DFT results

At the r2SCAN+rVV10 level, ScGeSe (P4/nmm) shows a volume of 19.4 Å³ per atom.
At the r2SCAN level, ZrTaC (No. 62) shows a volume of 15.3 Å³ per atom.
At the r2SCAN+rVV10 level, CoNbO₄ (No. 12) shows a volume of 11.6 Å³ per atom. Measurements on CoNbO4 (C2/m) find a volume of 11.76 Å³/atom (diffraction).
According to r2SCAN+rVV10, HfNb₂C₃ (No. 164) has a volume of 11.6 Å³ per atom.
According to r2SCAN+U, YbCoB₅O₁₀ (No. 14) has a volume of 8.8 Å³ per atom. In the lab, it shows a volume of 8.96 Å³/atom (diffraction).
According to r2SCAN, DyCu₄Ag (No. 216) has a volume of 14.7 Å³ per atom.
According to r2SCAN, BaSrZrNbO₆ (No. 99) has a volume of 14.0 Å³ per atom.
According to r2SCAN, YHf₃N₄ (No. 12) has a volume of 12.2 Å³ per atom.
At the r2SCAN level, Hf2Co3Ni4 (Fmmm) shows a volume of 12.6 Å³ per atom.
According to r2SCAN, Ca₂Pd₅Au₁₂ (No. 166) has a volume of 18.7 Å³ per atom.
According to r2SCAN+rVV10, NiB₁₂S₁₁O₅₄ (No. 1) has a volume of 10.5 Å³ per atom.
According to r2SCAN, Na₂ZrTeO₆ (No. 148) has a volume of 12.0 Å³ per atom.
At the r2SCAN level, Zr₇Ta₈CrC₁₆ (No. 2) shows a volume of 11.8 Å³ per atom.
At the r2SCAN level, Pd₂Zn (No. 62) shows a volume of 14.3 Å³ per atom.
According to PBEsol, MgZr₂O₅ (No. 63) has a volume of 13.4 Å³ per atom.
According to r2SCAN, Hf₂Fe₃Si (No. 194) has a volume of 14.2 Å³ per atom.